As3 Li1 O8 (C2/m) (+3% biaxial strain in (001), no Poisson relaxation) was studied in DFT-r2SCAN (remark: doubtful), where its directionally averaged hole effective mass (harmonic mean) equals 2.894 mₑ. In experiments on Ca3Ga3Si2TaO14 (P321), a = 8.11, c = 4.983 Å (single crystal, single-crystal X-ray diffraction) and the density is 4.63 g/cm³ (langasite type, single crystal, 298 K). Within DFT-HSE06, Ca3Ga3Si2TaO14 (P321) is found to have an a-axis lattice constant of 8.139 Å, a c-axis lattice parameter of 4.984 Å, a density ρ of 4.590 g/cm³ and a mean nearest-neighbour (NN) spacing of 1.819 Å. Within DFT-r2SCAN, the hafnium tungsten titanium silicide HfWTi$_2$Si$_4$ (Pmm2) (at a pressure of 3 GPa) is found to have a largest Ti–ligand distance in the first coordination shell of 3.042 Å and a change in cell volume of -1.899 %. Within MACE-MPA-0 (machine-learned potential), O2 Si1 (Cc) (+0.75% biaxial strain parallel to (001)) is found to have a strain energy E$_s$ of 0.362 meV atom⁻¹ and an average in-plane stress (tensile positive) of 0.483 GPa.